Experiment gives AlN (P63mc) a volume of 10.43 Å³/atom (diffraction). We ran DFT-PBE on AlN in Fm-3m and found that its volume is 8.4 Å³/atom.